| crystal | symmetry | theory | remark | result | experiment |
|---|---|---|---|---|---|
| Cu3Zn | Pmmn | DFT (r2SCAN) | - | mean net atomic charge of Cu from Bader analysis -0.08 e; mean net atomic charge of Zn from Bader analysis 0.23 e | - |
| Ba4SrIn2 | R-3m | DFT (r2SCAN) | - | G-modulus 8.3 GPa; E 21.4 GPa; ν 0.29; density 4.55 g cm⁻³; B 16.9 GPa; elastic anisotropy (universal index) 1.0 | - |
| CaTiRuO6 | P-3 | DFT (r2SCAN) | - | nearest-neighbour Ru–O distance 1.87 angstrom; nearest-neighbour Ti–O distance 1.88 angstrom; nearest-neighbour Ca–O distance 2.36 angstrom | - |
| Ti3Rh2Zn3 | P-62m | DFT (r2SCAN) | - | Drude plasma frequency 3.12 eV; r.m.s. Fermi speed 3.17 ×10⁵ m/s; electrical resistivity times electron MFP 17.3 ×10⁻¹⁶ Ω m²; min. plasma freq. 2.78 eV; ω_p,max 3.70 eV; ρλ product along the best axis 14.0 ×10⁻¹⁶ Ω m² | - |
| Ta4NbIn | C2/m | DFT (r2SCAN) | - | ⟨V_Bader⟩(Ta) 18.5 Å^3; ⟨V_Bader⟩(Nb) 17.0 Å^3; ⟨V_Bader⟩(In) 20.7 Å^3 | - |
| WMo2S6 | P3m1 | r²SCAN+rVV10 | - | density 5.62 g cm⁻³ | - |
| Ba3Ir4Zn4 | I-43m | DFT (r2SCAN) | - | ⟨V_Bader⟩(Ba) 26.2 Å^3; ⟨V_Bader⟩(Ir) 24.1 Å^3; ⟨V_Bader⟩(Zn) 17.9 Å^3 | - |
| BaAuZnGa2 | I-4m2 | DFT (r2SCAN) | - | lightness (L*) 82; redness (a*) -6; CIELAB b* 10; chroma in the CIE L*a*b* colour space 11 | - |
| C8N4S3 | P21/c | r²SCAN+rVV10 | - | cell volume per atom 15.4 Å3/atom | volume = 15.92 Å³/atom (150 K, diffraction) |
| LaRhGeSi | P21/m | DFT (r2SCAN) | - | mean net atomic charge of La from Bader analysis 1.48 e; mean net atomic charge of Rh from Bader analysis -1.14 e; mean net atomic charge of Ge from Bader analysis -0.77 e; mean net atomic charge of Si from Bader analysis 0.43 e | - |
| BaSr7Mn3Ti5O24 | Cm | r²SCAN+U | - | valence-band separation E_v1 − E_v2 within the VBM spin channel 0.00 eV | - |
| TaNb5C4 | C2/m | DFT (r2SCAN) | metallic, and in good metals electrons carry most of the heat | B/G 1.80; v_l 7.03 km/s; transverse sound velocity 3.98 km/s; average acoustic velocity 4.42 km/s; T_Debye 559 K; κ_min 1.5 W m-1 K-1 | - |